r2SCAN+rVV10 run on Ba2N [R-3m] finished: cell volume per atom = 34.7 Å3/atom [experiment: volume 35.03 Å³/atom (293 K, diffraction)]
DFT (PBE) run on zinc-blende ZnSe [F-43m], +1% biaxial strain in the (001) plane finished: cell volume per atom = 23.8 Å3/atom [experiment: unstrained ZnSe (F-43m): volume 22.76 Å³/atom (diffraction)]
DFT (PBEsol) run on CdZn2S3 [I-4m2] finished: cell volume per atom = 21.0 Å3/atom
DFT (PBEsol) run on cubic Laves phase LaPt2 finished: cell volume per atom = 19.4 Å3/atom [experiment: volume 19.58 Å³/atom (diffraction)]
PET-OMat-S (machine-learned potential) run on MoAlN2 [P3m1] finished: cell volume per atom = 11.3 Å3/atom
DFT (PBEsol) run on BeTe [F-43m], at p = 0.5 GPa finished: cell volume per atom = 21.9 Å3/atom
DFT (r2SCAN) run on Zr2N2S [P-3m1], +3% biaxial strain in the (0001) plane finished: cell volume per atom = 15.1 Å3/atom [experiment: unstrained Zr2N2S (P-3m1): volume 14.43 Å³/atom (diffraction)]
DFT (r2SCAN) run on RuW2MoC4 [Pmm2] finished: cell volume per atom = 10.2 Å3/atom
DFT (PBEsol) run on NaCaF3 [Pm-3m] finished: cell volume per atom = 16.7 Å3/atom
DFT (r2SCAN) run on Ta3Sb [Pm-3n] finished: cell volume per atom = 18.3 Å3/atom [experiment: volume 18.24 Å³/atom (diffraction)]
DFT (PBE) run on InBN2 [P-4m2], biaxial ε_∥ = +1%, (001) plane finished: cell volume per atom = 10.4 Å3/atom
PET-OMAD-S (machine-learned potential) run on YZr3B8 [P6/mmm] finished: cell volume per atom = 10.5 Å3/atom
DFT-LDA run on CaPd2As2 [I4/mmm] finished: cell volume per atom = 18.0 Å3/atom
DFT (PBE) run on HfZr2CN2 [P3m1] finished: cell volume per atom = 12.3 Å3/atom
EAM (force field) run on PtAg2 [P-3m1] finished: cell volume per atom = 15.8 Å3/atom
PET-OMat-S+D3(BJ) (machine-learned potential) run on stishovite (SiO2), at p = 8 GPa finished: cell volume per atom = 7.7 Å3/atom [experiment: SiO2 (P42/mnm) at ambient pressure: volume 7.77 Å³/atom (300 K, diffraction)]
DFT (PBEsol) run on LaYRu4Si4 [Cmmm] finished: cell volume per atom = 16.8 Å3/atom
PBEsol+D3(BJ) run on GaAl2P2As [P3m1], biaxial ε_∥ = +3%, (0001) plane finished: cell volume per atom = 21.7 Å3/atom
PET-OMAD-S (machine-learned potential) run on MgCNi3 [Pm-3m], at 3 GPa finished: cell volume per atom = 10.6 Å3/atom
DFT (r2SCAN) run on YGa6 [Pm-3m] finished: cell volume per atom = 28.5 Å3/atom [experiment: YGa6 (P4/nbm): volume 19.07 Å³/atom (diffraction)]
DFT (PBEsol) run on TaNbRu2 [P4/mmm] finished: cell volume per atom = 15.6 Å3/atom
DFT (r2SCAN) run on TaVMoC2 [R3m] finished: cell volume per atom = 11.4 Å3/atom
PET-OMat-S (machine-learned potential) run on half-Heusler HfNiSi, at p = 8 GPa finished: cell volume per atom = 15.3 Å3/atom
DFT (r2SCAN) run on cubic Laves phase YRh2 finished: cell volume per atom = 17.6 Å3/atom [experiment: volume 17.49 Å³/atom (diffraction)]